## Sc3SiSe2 [C2/c, no. 15]
MACE-MPA-0 (machine-learned potential) results
volume per atom: 20.5 Å3/atom

## Hf4N3 [C2/m, no. 12]
PET-MAD-S 1.6 (machine-learned potential) results
volume per atom: 13.2 Å3/atom

## Ag6PNbS8 [P-4m2, no. 115]
DFT (PBEsol) results
volume per atom: 28.3 Å3/atom

## MgSc3O [Cmcm]
DFT (r2SCAN) results
volume per atom: 18.5 Å3/atom

## Fe2Hf [Fd-3m, no. 227], FM configuration
TM results
volume per atom: 13.8 Å3/atom

## VLaO3 [C2/m, no. 12]
MACE-MPA-0 (machine-learned potential) results
volume per atom: 12.5 Å3/atom
lab value: VLaO3 (Pnma): volume 12.11 Å³/atom (diffraction)

## VPd3 [Pm-3m], +1% biaxial strain in the (001) plane
MACE-MPA-0 (machine-learned potential) results
volume per atom: 15.1 Å3/atom
lab value: unstrained VPd3 (I4/mmm): volume 14.34 Å³/atom (diffraction)

## SrCaSSe [R3m]
B1WC results
volume per atom: 26.0 Å3/atom